[r²SCAN+rVV10] alpha-quartz GeO2 [P3121]: formation energy = -1.80 eV per atom; vs expt.: formation enthalpy = -1.9 eV/atom (298 K, thermochemical tables)